Within HISS, a (11-20) film of MgHgI2 (about 8 Å thick (on the ordered crystal's own axes)) is found to have a computed band gap of 2.42 eV.
Nb₂CSe₂ (R-3m) was studied in rVV10 (remark: without LO-TO splitting), where its highest zone-center phonon equals 538 cm⁻¹.
A neutral platinum vacancy defect (site 2 of 3) in Mg₂Pt₅Au (Pbam) (cell size N_atoms = 32) was studied in r2SCAN-L, where its density of states within about 0.4 eV of the Fermi level equals 0.724 states/eV per atom.
A hafnium atom occupying a zirconium lattice site (site 2 of 2) in Zr₄GaN₂S (P-6m2) (on 1 of 16 sublattice sites) was studied in PBEsol, where its substitution energy equals 0.12 eV.
A lutetium atom occupying a tin lattice site in cadmium tin phosphide chalcopyrite (on 1 of 8 sublattice sites) was studied in HSE06, where its computed widest gap near the Fermi level equals 1.405 eV and its computed gap between filled and empty levels equals 0.000 eV. Experiment gives undoped CdSnP2 (I-42d) a band gap of 1.17 eV.
Within HSE06, a lithium atom occupying a zinc lattice site (8-fold site) in Pd₄Zn₂SnGe (P4/mmm) (on 1 of 8 sublattice sites) is found to have a density of states within about 0.4 eV of the Fermi level of 0.304 states/eV per atom.
An iron atom occupying a platinum lattice site in ScHfPt (Pnma) (on 1 of 8 sublattice sites) was studied in r²SCAN, where its lattice constant a equals 6.628 Å, its lattice constant b equals 4.562 Å, its lattice constant c equals 8.011 Å, its mean distance from the doped site to its 9 nearest neighbours equals 2.839 Å and its change in volume per atom equals -1.341 %.
Within PBEsol, ScRhCu₂ (I4/mmm) is found to have an elastic constant C13 of 115.3 GPa, an elastic constant C33 of 208.7 GPa, an elastic constant C44 of 88.16 GPa, a Poisson's ratio (Hill average) of 0.313, a longitudinal speed of sound in a polycrystal of 5.372 km/s and a transverse speed of sound in a polycrystal of 2.805 km/s.